Simulation summary

CdMgS4Zn2 (P-42m, tetragonal), +1% biaxial strain parallel to (001); HSE06; unit-cell parameter a: 5.631 angstrom; lattice parameter c: 5.574 angstrom; ρ: 3.717 g/cm^3; mean nearest-neighbour distance: 2.404 angstrom; shortest bond length from Cd to its first coordination sphere: 2.527 angstrom; largest Cd–ligand distance in the first coordination shell: 2.527 angstrom
Sr2YAgSe4 (P2/m); r2SCAN; unit-cell parameter a: 7.332 angstrom; unit-cell parameter b: 4.276 angstrom; lattice parameter c: 7.411 angstrom; ρ: 5.224 g/cm^3; mean nearest-neighbour distance: 2.947 angstrom; β (conventional cell): 109.8 deg
O2S2Sb4SeTe (Cm, monoclinic), +1% strain applied along the [010] axis; r2SCAN+D3(BJ); unit-cell parameter a: 11.52 angstrom; unit-cell parameter b: 4.142 angstrom; lattice parameter c: 10.35 angstrom; ρ: 5.461 g/cm^3; mean nearest-neighbour distance: 2.324 angstrom; shortest bond length from S to its first coordination sphere: 2.426 angstrom
Ir3Mn (P4/mmm, tetragonal); PBEsol (remark: not the ground state); unit-cell parameter a: 3.771 angstrom; lattice parameter c: 3.776 angstrom; ρ: 19.53 g/cm^3; mean nearest-neighbour distance: 2.666 angstrom; shortest bond length from Mn to its first coordination sphere: 2.666 angstrom; largest Mn–ligand distance in the first coordination shell: 2.668 angstrom
CGePbSn (Cc, monoclinic), pressurized to 5 GPa; r2SCAN; unit-cell parameter a: 7.971 angstrom; unit-cell parameter b: 7.971 angstrom; lattice parameter c: 6.797 angstrom; ρ: 7.876 g/cm^3; mean nearest-neighbour distance: 2.312 angstrom; ⟨d_NN⟩ (Pb site, 2-fold coordination): 2.304 angstrom
C4GePb2Si3 (R3m, rhombohedral), pressurized to 6 GPa; r2SCAN; unit-cell parameter a: 3.424 angstrom; lattice parameter c: 43.57 angstrom; ρ: 6.974 g/cm^3; mean nearest-neighbour distance: 2.004 angstrom; ⟨d_NN⟩ (Pb site, 4-fold coordination): 2.210 angstrom
Ga3P2Sb (I-4m2); r2SCAN; unit-cell parameter a: 4.014 angstrom; lattice parameter c: 17.03 angstrom; ρ: 4.755 g/cm^3; mean nearest-neighbour distance: 2.430 angstrom; shortest bond length from Sb to its first coordination sphere: 2.585 angstrom; largest Sb–ligand distance in the first coordination shell: 2.585 angstrom
As3Ga4InN2 (R3m, rhombohedral), pressurized to 6 GPa; r2SCAN; unit-cell parameter a: 3.655 angstrom; lattice parameter c: 46.12 angstrom; ρ: 6.036 g/cm^3; mean nearest-neighbour distance: 2.183 angstrom; shortest bond length from As to its first coordination sphere: 2.312 angstrom; largest As–ligand distance in the first coordination shell: 2.504 angstrom
GaIn2N3 (P-3m1, trigonal), pressurized to 20 GPa; r2SCAN; unit-cell parameter a: 3.108 angstrom; lattice parameter c: 7.648 angstrom; ρ: 8.861 g/cm^3; mean nearest-neighbour distance: 2.178 angstrom; shortest bond length from In to its first coordination sphere: 2.237 angstrom; largest In–ligand distance in the first coordination shell: 2.252 angstrom
Li2O (lithium oxide) (P42/mnm, tetragonal); r2SCAN; unit-cell parameter a: 4.278 angstrom; lattice parameter c: 3.060 angstrom; ρ: 1.772 g/cm^3; mean nearest-neighbour distance: 1.888 angstrom; average distance between Li and its 3 nearest neighbours: 1.900 angstrom [measured: Li2O (cubic, Fm-3m): density 2.02 g/cm³ (298 K)]
Sn2TiZr5 (I4/mmm, tetragonal); r2SCAN; unit-cell parameter a: 6.232 angstrom; lattice parameter c: 8.902 angstrom; ρ: 7.123 g/cm^3; mean nearest-neighbour distance: 3.116 angstrom; shortest bond length from Zr to its first coordination sphere: 3.116 angstrom; largest Zr–ligand distance in the first coordination shell: 3.132 angstrom
IrSb (P63/mmc, hexagonal), +1.2% strain applied along the [1-100] axis; PBEsol; unit-cell parameter a: 4.046 angstrom; lattice parameter c: 5.517 angstrom; ρ: 13.47 g/cm^3; mean nearest-neighbour distance: 2.701 angstrom; shortest bond length from Ir to its first coordination sphere: 2.701 angstrom; largest Ir–ligand distance in the first coordination shell: 2.758 angstrom [measured: unstrained IrSb (NiAs type, P63/mmc): a = 3.978, c = 5.521 Å (298 K)]
Cd3Hg2S4Se (R3m, rhombohedral), +3% biaxial strain parallel to (0001); r2SCAN; unit-cell parameter a: 4.335 angstrom; lattice parameter c: 50.02 angstrom; ρ: 5.787 g/cm^3; mean nearest-neighbour distance: 2.588 angstrom; shortest bond length from Hg to its first coordination sphere: 2.585 angstrom; largest Hg–ligand distance in the first coordination shell: 2.658 angstrom
NiSbTi (P63mc, hexagonal); r2SCAN; unit-cell parameter a: 4.225 angstrom; lattice parameter c: 6.466 angstrom; ρ: 7.587 g/cm^3; mean nearest-neighbour distance: 2.524 angstrom
AgMgZr (P4/nmm, tetragonal); r2SCAN; unit-cell parameter a: 3.327 angstrom; lattice parameter c: 11.05 angstrom; ρ: 6.064 g/cm^3; mean nearest-neighbour distance: 2.891 angstrom
BrLi10N3 (P-6m2, hexagonal); HSE06; unit-cell parameter a: 7.334 angstrom; lattice parameter c: 3.839 angstrom; ρ: 1.777 g/cm^3; mean nearest-neighbour distance: 2.030 angstrom; shortest bond length from Br to its first coordination sphere: 2.873 angstrom; largest Br–ligand distance in the first coordination shell: 2.873 angstrom [measured: a = 7.416, c = 3.865 Å (powder X-ray diffraction)]
AgAlCd2Se4 (I-42m, tetragonal); HSE06; unit-cell parameter a: 6.086 angstrom; lattice parameter c: 11.61 angstrom; ρ: 5.219 g/cm^3; mean nearest-neighbour distance: 2.500 angstrom
CsAgAsCl6 (C2), +1% uniaxial strain along [001]; r2SCAN; unit-cell parameter a: 7.059 angstrom; unit-cell parameter b: 11.41 angstrom; lattice parameter c: 7.612 angstrom; ρ: 2.868 g/cm^3; mean nearest-neighbour distance: 2.517 angstrom; shortest bond length from Ag to its first coordination sphere: 2.450 angstrom
alpha-B (R-3m), at 10 GPa; r2SCAN; unit-cell parameter a: 4.827 angstrom; lattice parameter c: 12.36 angstrom; ρ: 2.592 g/cm^3; mean nearest-neighbour distance: 1.702 angstrom; shortest bond length from B to its first coordination sphere: 1.644 angstrom; largest B–ligand distance in the first coordination shell: 1.966 angstrom [measured: B (phase not stated) at ambient pressure: density 2.34 g/cm³ (at STP); B (α-rhombohedral, R-3m) at ambient pressure: a = 4.908, c = 12.567 Å (hexagonal cell)]
Cl5In3Na2 (C2/m, monoclinic); r2SCAN (remark: doubtful: two programs disagree under PBEsol); unit-cell parameter a: 13.71 angstrom; lattice parameter c: 11.16 angstrom
Ni2PtRu3 (P3m1, trigonal); PBEsol; unit-cell parameter a: 2.670 angstrom; lattice parameter c: 12.49 angstrom; ρ: 13.26 g/cm^3; mean nearest-neighbour distance: 2.537 angstrom
As4Be2GeSn (I-4, tetragonal), +2% biaxial strain parallel to (001); HSE06; unit-cell parameter a: 5.610 angstrom; lattice parameter c: 10.90 angstrom; ρ: 4.929 g/cm^3; mean nearest-neighbour distance: 2.344 angstrom; shortest bond length from Sn to its first coordination sphere: 2.606 angstrom; largest Sn–ligand distance in the first coordination shell: 2.606 angstrom
GaIn2Se2Te (P3m1, trigonal), +0.8% strain applied along the [11-20] axis; r2SCAN+D3(BJ); unit-cell parameter a: 4.039 angstrom; lattice parameter c: 25.28 angstrom; ρ: 5.411 g/cm^3; mean nearest-neighbour distance: 2.632 angstrom; shortest bond length from In to its first coordination sphere: 2.598 angstrom; largest In–ligand distance in the first coordination shell: 2.788 angstrom
Ti2TaRh (P4/mmm); r2SCAN; unit-cell parameter a: 3.096 angstrom; lattice parameter c: 6.675 angstrom; ρ: 9.850 g/cm^3; mean nearest-neighbour distance: 2.721 angstrom
CaInLa2N (P4/mmm, tetragonal); r2SCAN; unit-cell parameter a: 5.132 angstrom; lattice parameter c: 4.963 angstrom; ρ: 5.674 g/cm^3; mean nearest-neighbour distance: 2.733 angstrom; average distance between Ca and its 2 nearest neighbours: 2.482 angstrom
AsBe2Li2P (P4mm, tetragonal); r2SCAN; unit-cell parameter a: 3.673 angstrom; lattice parameter c: 6.095 angstrom; ρ: 2.783 g/cm^3; mean nearest-neighbour distance: 2.374 angstrom
AgGaTe4 (P2/m, monoclinic), pressurized to 1 GPa; r2SCAN; unit-cell parameter a: 5.402 angstrom; unit-cell parameter b: 4.138 angstrom; lattice parameter c: 7.384 angstrom; ρ: 6.925 g/cm^3; mean nearest-neighbour distance: 2.785 angstrom; ⟨d_NN⟩ (Ga site, 6-fold coordination): 2.850 angstrom
YBr3 (yttrium bromide) (R-3, rhombohedral); r2SCAN+D3(BJ); unit-cell parameter a: 7.087 angstrom; lattice parameter c: 19.13 angstrom; ρ: 3.934 g/cm^3; mean nearest-neighbour distance: 2.796 angstrom; average distance between Y and its 6 nearest neighbours: 2.796 angstrom [measured: a = 7.072, c = 19.15 Å (BiI3 type), density 3.95 g/cm³ (FeCl3 type)]
KSr2O6I (R-3); r2SCAN; unit-cell parameter a: 6.148 angstrom; lattice parameter c: 14.14 angstrom; ρ: 4.705 g/cm^3; mean nearest-neighbour distance: 2.075 angstrom
Hg4MgS5 (I-4m2, tetragonal); r2SCAN; unit-cell parameter a: 4.165 angstrom; lattice parameter c: 29.19 angstrom; ρ: 6.474 g/cm^3; mean nearest-neighbour distance: 2.532 angstrom
SrRuTeO6 (P312), at 20 GPa; HSE06; unit-cell parameter a: 5.115 angstrom; lattice parameter c: 4.794 angstrom; ρ: 6.302 g/cm^3; mean nearest-neighbour distance: 1.952 angstrom; shortest bond length from Sr to its first coordination sphere: 2.365 angstrom; largest Sr–ligand distance in the first coordination shell: 2.365 angstrom
AgInSe2 (C2/m); PBEsol; unit-cell parameter a: 6.826 angstrom; unit-cell parameter b: 3.940 angstrom; lattice parameter c: 6.837 angstrom; ρ: 7.291 g/cm^3; mean nearest-neighbour distance: 2.787 angstrom; average distance between Se and its 6 nearest neighbours: 2.788 angstrom [measured: AgInSe2 (chalcopyrite, I-42d): density 5.81 g/cm³ (X-ray)]